Calculated properties

We ran DFT (r2SCAN) on hexagonal CsOsO3 in P6_3/mmc and found that its calculated band-gap energy is 1.00 eV.

When hexagonal KBiCl2F6 in P6_3/mmc is calculated with a fit to the RPA's screening (on r2SCAN's bands), the range-separation parameter μ is 1.32 Å⁻¹.

When rhombohedral MnTi(BO3)2 in R-3 (gap: HSE06, wavelength: 589, thickness: 500) is calculated with an independent-particle absorption spectrum (r2SCAN+U, shifted to HSE06's gap), the calculated energy of the absorption threshold above the fundamental gap is 0.04 eV, the spread of the absorption onset energy E_onset between polarisations is 0.08 eV, the optical absorption coefficient α at 589 nm is 0.00 per μm, the theoretical maximum solar cell efficiency for a film 500 nm thick is 1.7 %, the real refractive index (589 nm) is 2.10 and the double refraction for 589 nm light is 0.067.

We ran DFT (r2SCAN) on tetragonal sodium carbide (Na2C2) in I4_1/amd and found that its density is 1.16 g/cm^3, its energy relative to competing phases is 256 meV per atom and its cohesive energy Ec is 4.09 eV/atom. As measured, Na2C2 (tetragonal, I41/acd) has a density of 1.575 g/cm³.

We ran r2SCAN+rVV10 on trigonal RaSr2I6 in P-31m and found that its calculated direct band gap is 4.31 eV.

When trigonal Cr2SbO6 in P-31c is calculated with DFT (r2SCAN), the volume per atom is 10.2 A^3/atom.

We ran DFT (r2SCAN) on orthorhombic NiPdTe in Pnma and found that its formation energy from the elements is -0.24 eV/atom.

We ran DFT (r2SCAN) on Cs2TlSrBr5 in P21/m and found that its magnetic moment per atom is 0.00 μB per atom.

We ran DFT (r2SCAN) on PdF2 in P-31m and found that its density is 5.87 g/cm^3, its energy relative to competing phases is 19 meV per atom and its cohesive energy Ec is 3.35 eV/atom. Experiment gives PdF2 (phase not stated) a cohesive energy of 3.46 eV per atom (heats of formation). Experiment gives PdF2 (tetragonal, P42/mnm) a density of 5.8 g/cm³.

We ran r2SCAN+rVV10 on orthorhombic KAs2BrCl6 in Cmcm and found that its magnetic moment per atom is 0.00 μB per atom.

When monoclinic Mn2VO5 in C2/c is calculated with r2SCAN+U, the magnetic moment per atom is 0.00 μB per atom.

When monoclinic RaCoCrO4 in Cc is calculated with DFT (r2SCAN), the magnetic moment per atom is 0.14 μB per atom.

We ran r2SCAN+U on rhombohedral thallium manganese chloride (TlMnCl3) in R-3c and found that its site magnetic moment (max.) is 4.47 Bohr magnetons, its μ_0M_s is 0.00 T and its energy gain of the FM state over the most stable alternative spin configuration is -37 meV per magnetic atom. When TlMnCl3 (phase not stated) is measured, the ordered moment is 4.7 μB (for Mn, 77 K).

We ran DFT-PBE on orthorhombic Ca2MnAs2 in Ibam and found that its magnetic moment per atom is 0.00 μB per atom.

We ran DFT (r2SCAN) on rock-salt CaTe in Fm-3m and found that its formation energy from the elements is -1.93 eV/atom. As measured, CaTe (Fm-3m) has a formation enthalpy of -263.6 kJ/mol (B1, 298.15 K).

We ran DFT (r2SCAN) on elpasolite K2NaScF6 and found that its volume per atom is 15.0 A^3/atom. When it is measured, the volume is 15.20 Å³/atom (diffraction).